{"formula": "manganese selenite (MnSeO3)", "sg": "Pnma", "case": "(100) surface, film 12.0 angstroms in thickness", "xc": "PBEsol", "remark": "not the ground state", "calculated Eg [eV]": 0.73}
{"formula": "TlBS3", "sg": "P2_1/c", "xc": "r2SCAN", "calculated Eg [eV]": 1.97}
{"formula": "Ag3SbO4", "sg": "P-43n", "xc": "r2SCAN", "calculated Eg [eV]": 0.00}
{"formula": "Bi2Te2S", "sg": "R3m", "case": "ultrathin sheet, 2 monolayers", "xc": "HSE06@PBE", "calculated Eg [eV]": 0.94, "measured": "bulk Bi2Te2S (R-3m): band gap 0.22 eV (polycrystal, from the Seebeck coefficient against temperature)"}
{"formula": "chromium silicon telluride (CrSiTe3)", "sg": "R-3", "xc": "HSE06", "remark": "doubtful: the step to a band edge, which was taken from another method's bands, may not hold here", "calculated Eg [eV]": 0.91, "measured": "band gap 0.4 eV (layered rhombohedral R-3, single crystal, 300 K, UV-visible absorption)"}
{"formula": "Pt2SSe2Te", "sg": "P3m1", "xc": "PW91", "calculated Eg [eV]": 0.00}
{"formula": "cadmium chloride (CdCl2)", "sg": "R-3m", "case": "ultrathin sheet, 2 monolayers", "xc": "PBE+D3(BJ)", "calculated Eg [eV]": 3.75, "measured": "bulk CdCl2 (R-3m): band gap 6.4 eV (single crystal, near-normal-incidence reflectance)"}
{"formula": "Ge4H", "case": "ultrathin sheet", "xc": "HSE06", "calculated Eg [eV]": 0.94}
{"formula": "SnGeSb4Te8", "sg": "Cm", "case": "sheet, 1 layer", "xc": "PBE+D3(BJ)", "calculated Eg [eV]": 0.24}
{"formula": "H5P3O10", "sg": "P-1", "xc": "PBE0@PBE", "calculated Eg [eV]": 8.67}
{"formula": "GaAl2P2As", "sg": "Imm2", "case": "(010) surface, film 9.8 angstroms in thickness", "xc": "LDA", "calculated Eg [eV]": 0.83}
{"formula": "CsTlClI", "sg": "P4mm", "xc": "HSE06@PBE", "calculated Eg [eV]": 3.06}
{"formula": "Bi2Sb2SeTe5", "sg": "Cm", "case": "ultrathin sheet, 1L", "xc": "r²SCAN+rVV10+SOC", "calculated Eg [eV]": 0.40}
{"formula": "WPN", "sg": "P3m1", "xc": "PBE0+D3(BJ)", "calculated Eg [eV]": 1.64}
{"formula": "Mg3TeSe2", "sg": "Cmc2_1", "xc": "r²SCAN+D3(BJ)", "calculated Eg [eV]": 3.25}
{"formula": "CuAlO2", "sg": "Pna21", "case": "(100) surface, 7.8 Å film", "xc": "PBEsol+U", "calculated Eg [eV]": 1.59}
{"formula": "In2YAl3N6", "sg": "Cm", "xc": "PBE+rVV10L", "calculated Eg [eV]": 1.52}
{"formula": "HgZn5S4Se2", "sg": "Cm", "xc": "r2SCAN", "calculated Eg [eV]": 1.37}
{"formula": "3R-copper indium oxide", "xc": "PBE+U", "calculated Eg [eV]": 0.25}
{"formula": "ScAl3N4", "sg": "P-43m", "xc": "GW (G0W0@PBEsol)", "calculated Eg [eV]": 4.43}
{"formula": "cotunnite-type calcium hydride", "sg": "Pnma", "case": "(100) surface, film 14.8 angstroms in thickness", "xc": "r²SCAN+D4", "calculated Eg [eV]": 3.62}
{"formula": "AlGaN2", "sg": "P-4m2", "xc": "PBE0", "calculated Eg [eV]": 4.78}
{"formula": "ScAlN2", "sg": "P3m1", "xc": "HSE06", "calculated Eg [eV]": 4.35}
{"formula": "Pt2S2SeTe", "sg": "P3m1", "case": "ultrathin sheet, 1L", "xc": "LDA", "calculated Eg [eV]": 0.32}